- CdS2Zn (P3m1), P3m1 atomic arrangement with 25% mixed pairs: PBEsol length of lattice vector a 3.937 Å, unit-cell edge length c 13.07 Å, crystal density 4.578 g/cm³, mean nearest-neighbour distance 2.390 Å
- alpha-SnO (P4/nmm), +1.6% biaxial strain in the (001) plane: PBE+D3(BJ) length of lattice vector a 3.899 Å, unit-cell edge length c 4.694 Å, crystal density 6.270 g/cm³, mean nearest-neighbour distance 2.259 Å, shortest bond length from Sn to its first coordination sphere 2.259 Å, first-shell Sn bond distance (max.) 2.259 Å [expt.: unstrained SnO (B10 type, P4/nmm): a = 3.81, c = 4.82 Å; unstrained SnO (P4/nmm): density 6.45 g/cm³ (given as specific gravity)]
- AlGaHgS4 (P2): PBEsol length of lattice vector a 5.509 Å, lattice parameter b 10.22 Å, unit-cell edge length c 5.513 Å, crystal density 4.554 g/cm³, mean nearest-neighbour distance 2.310 Å, conventional unit cell angle β 90.00 deg
- LiMn3O6 (Cm): PBE+U length of lattice vector a 13.91 Å, lattice parameter b 2.905 Å, unit-cell edge length c 5.010 Å, conventional unit cell angle β 90.40 deg
- Al3As2Sb (P3m1), +0.5% biaxial strain in the (0001) plane: r2SCAN length of lattice vector a 4.141 Å, unit-cell edge length c 20.36 Å, crystal density 3.872 g/cm³, mean nearest-neighbour distance 2.508 Å, shortest bond length from Sb to its first coordination sphere 2.599 Å, first-shell Sb bond distance (max.) 2.672 Å
- TlBiS2 (R-3m), -1.2% uniaxial strain along [11-20]: PBEsol length of lattice vector a 4.082 Å, unit-cell edge length c 21.82 Å, crystal density 7.615 g/cm³, mean nearest-neighbour distance 2.899 Å, shortest bond length from Bi to its first coordination sphere 2.824 Å, first-shell Bi bond distance (max.) 2.831 Å [expt.: unstrained TlBiS2 (rhombohedral, R-3m): a = 4.15 Å]
- HfSe4Ti (P-4m2), external pressure of 4 GPa: PBEsol length of lattice vector a 4.427 Å, unit-cell edge length c 6.405 Å, crystal density 7.174 g/cm³, mean nearest-neighbour distance 2.579 Å, shortest bond length from Se to its first coordination sphere 2.551 Å, first-shell Se bond distance (max.) 3.312 Å
- HfN6Zr5 (P2/m): PBEsol length of lattice vector a 5.566 Å, lattice parameter b 3.212 Å, unit-cell edge length c 7.872 Å, crystal density 8.479 g/cm³, mean nearest-neighbour distance 2.258 Å, conventional unit cell angle β 90.01 deg
- AgCu4NiSn2 (R3m), external pressure of 2 GPa: PBEsol length of lattice vector a 4.305 Å, unit-cell edge length c 21.19 Å, crystal density 9.639 g/cm³, mean nearest-neighbour distance 2.560 Å, shortest bond length from Ni to its first coordination sphere 2.475 Å, first-shell Ni bond distance (max.) 2.630 Å
- Hf3Ni2Si3 (Cmcm), (010) in-plane biaxial strain of +0.8%: r2SCAN length of lattice vector a 3.851 Å, lattice parameter b 9.718 Å, unit-cell edge length c 12.95 Å, crystal density 10.11 g/cm³, mean nearest-neighbour distance 2.450 Å, shortest bond length from Ni to its first coordination sphere 2.268 Å [expt.: Hf3Ni2Si3 (Cmcm): a = 3.831, b = 9.862, c = 13.003 Å (diffraction, on the paper's own axes); unstrained Hf3Ni2Si3 (orthorhombic, Cmcm): density 9.97 g/cm³ (X-ray density, X-ray diffraction)]
- Mn7Si6Tb4 (Im-3m): PBE length of lattice vector a 8.281 Å
- CrMnO4 (P21/m), uniaxial strain ε = +1.6% along [001]: PBEsol length of lattice vector a 4.557 Å, lattice parameter b 2.865 Å, unit-cell edge length c 9.263 Å, crystal density 4.695 g/cm³, mean nearest-neighbour distance 1.883 Å, shortest bond length from O to its first coordination sphere 1.877 Å
- MgO6Zn5 (P-3m1), uniaxial strain ε = -3% along [11-20]: PBE length of lattice vector a 3.064 Å, unit-cell edge length c 15.08 Å, crystal density 6.194 g/cm³, mean nearest-neighbour distance 2.129 Å, shortest bond length from O to its first coordination sphere 2.101 Å, first-shell O bond distance (max.) 2.241 Å
- Fe4Se3Te (Pmm2), (001) in-plane biaxial strain of +1%: PBEsol length of lattice vector a 3.838 Å, lattice parameter b 4.957 Å, unit-cell edge length c 6.541 Å, crystal density 7.845 g/cm³, mean nearest-neighbour distance 2.455 Å, shortest bond length from Fe to its first coordination sphere 2.398 Å
- PdNiGe2 (Pmn21), -0.8% biaxial strain in the (010) plane: PBE length of lattice vector a 3.525 Å, lattice parameter b 5.679 Å, unit-cell edge length c 6.044 Å, crystal density 8.519 g/cm³, mean nearest-neighbour distance 2.433 Å, shortest bond length from Ge to its first coordination sphere 2.428 Å
- AgCu2F7Mn (C2/m): PBE+U length of lattice vector a 11.13 Å, lattice parameter b 7.285 Å, unit-cell edge length c 3.936 Å, conventional unit cell angle β 100.9 deg
- Ag2TaNbO6 (R3), +2.4% biaxial strain in the (0001) plane: PBEsol length of lattice vector a 5.607 Å, unit-cell edge length c 13.47 Å, crystal density 7.953 g/cm³, mean nearest-neighbour distance 2.035 Å, shortest bond length from Ag to its first coordination sphere 2.441 Å, first-shell Ag bond distance (max.) 2.449 Å
- W3S4Se2, sheet: PBE length of lattice vector a 5.591 Å, mean nearest-neighbour distance 2.446 Å, height difference Δz between the highest and lowest atoms 3.298 Å
- Ge5Si3 (P3m1): PBE length of lattice vector a 3.986 Å, unit-cell edge length c 13.08 Å, crystal density 4.127 g/cm³, mean nearest-neighbour distance 2.438 Å, shortest bond length from Ge to its first coordination sphere 2.426 Å, first-shell Ge bond distance (max.) 2.485 Å
- SiO2 (P6222), +1.6% biaxial strain in the (11-20) plane: PBE length of lattice vector a 5.148 Å, unit-cell edge length c 5.677 Å, crystal density 2.335 g/cm³, mean nearest-neighbour distance 1.629 Å, shortest bond length from Si to its first coordination sphere 1.626 Å, first-shell Si bond distance (max.) 1.632 Å [expt.: unstrained SiO2 (β-quartz, P6222): a = 5.01, c = 5.446 Å, density 2.533 g/cm³]
- MnS (R-3m), (0001) in-plane biaxial strain of -2.4%: PBEsol length of lattice vector a 3.493 Å, unit-cell edge length c 8.851 Å, crystal density 4.633 g/cm³, mean nearest-neighbour distance 2.499 Å, shortest bond length from Mn to its first coordination sphere 2.499 Å, first-shell Mn bond distance (max.) 2.499 Å [expt.: unstrained MnS (α, Fm-3m): density 3.99 g/cm³ (pycnometry)]
- Mn5O8 (C2/m), (001) in-plane biaxial strain of +2%: PBEsol (remark: doubtful: this method may have relaxed the cell to another structure than the given one) length of lattice vector a 9.757 Å, lattice parameter b 5.771 Å, unit-cell edge length c 4.802 Å, crystal density 5.033 g/cm³, mean nearest-neighbour distance 1.890 Å, shortest bond length from Mn to its first coordination sphere 1.867 Å [expt.: Mn5O8 (C2/m): a = 10.34, b = 5.72, c = 4.85 Å (powder X-ray diffraction, on the paper's own axes); unstrained Mn5O8 (monoclinic, C2/m): density 4.85 g/cm³ (293 K)]
- HfZr3 (P63/mmc), (0001) in-plane biaxial strain of +0.8%: PBEsol length of lattice vector a 6.405 Å, unit-cell edge length c 5.058 Å, crystal density 8.357 g/cm³, mean nearest-neighbour distance 3.129 Å, shortest bond length from Zr to its first coordination sphere 3.129 Å, first-shell Zr bond distance (max.) 3.213 Å
- IrNbO8Ru2 (Imm2), external pressure of 10 GPa: r2SCAN length of lattice vector a 6.369 Å, lattice parameter b 6.484 Å, unit-cell edge length c 6.108 Å, crystal density 8.101 g/cm³, mean nearest-neighbour distance 1.944 Å